DFT results

Crystal  Symmetry  System  lab value  Theory  Remark  Volume [Å³/atom]
GaIn3As3P  P4/mmm  (001) biaxial strain, ε = +1.2%  -  PBEsol  -  22
fcc Ar  Fm-3m  -  -  r2SCAN+D3(BJ)  doubtful: two programs disagree under rVV10  37
Ba2HgAsBi  Cmc21  -  -  r2SCAN  -  36
Ni4Al3  I4/mmm  -  -  BEEF-vdW  -  12
TlC4O2F2  P-1  uniaxially strained by -0.75% along [010]  unstrained TlC4O2F2 (P-1): volume = 13.59 Å³/atom (293 K, diffraction)  HSE06  doubtful: it relaxed to a cell whose proportions differ from the given one's by over 8%  15
C4H5N3O2  P1  at 1 gigapascals  C4H5N3O2 (P1) at ambient pressure: volume = 9.69 Å³/atom (105 K, diffraction)  rVV10  -  9
Ta3W3Ti2  Immm  at 4 GPa  -  HSE06  -  17
MoNaRbF6  P312  -  -  SevenNet-0 (machine-learned potential)  -  20
Ag2MgSiSe4  I-42m  -  -  r2SCAN  -  25
GaCoFeTi  F-43m  -  -  AM05  -  12
Fe2LaC2  I4/mmm  -  -  HISS  -  12
double perovskite CoCa2TeO6  -  NM calculation  -  PBEsol  -  11
TaCaO2  C2/m  -  -  PBEsol  doubtful: it relaxed to a cell whose proportions differ from the given one's by over 8%  11
Cd2AlAg3Ba3Ge6  F222  -  -  PET-OMat-S (machine-learned potential)  -  24
LaBr3  R-3  -  LaBr3 (P63/m): volume = 30.98 Å³/atom (diffraction)  MACE-MPA-0+D3(BJ) (machine-learned potential)  -  39
β-Pu2O3  -  uniaxially strained by +2.4% along [11-20]  unstrained Pu2O3 (P-3m1): volume = 15.21 Å³/atom (diffraction)  MACE-MPA-0 (machine-learned potential)  -  15
ramsdellite TiO2  Pnma  uniaxially strained by -2.4% along [001]  unstrained TiO2 (Pnma): volume = 11.43 Å³/atom (diffraction)  PET-OMat-S (machine-learned potential)  -  12
Sn4NiPd  P4/mmm  uniaxially strained by +0.75% along [001]  -  PBEsol  -  21
Co8Ag  I4/mmm  -  -  PBEsol  -  11
SnPbS3  Cmcm  -  -  PET-MAD-S 1.6 (machine-learned potential)  -  24
GaSF  P3m1  at 1 gigapascals  -  MACE-MPA-0+D3(BJ) (machine-learned potential)  -  20
Ag6AsPS6  R3  -  -  r2SCAN  -  21
MoNb7  P4/mmm  (110) biaxial strain, ε = +1.5%  -  GFN1-xTB (tight binding)  -  19
IrPtAg2Al4  P4mm  -  -  MACE-MPA-0 (machine-learned potential)  -  15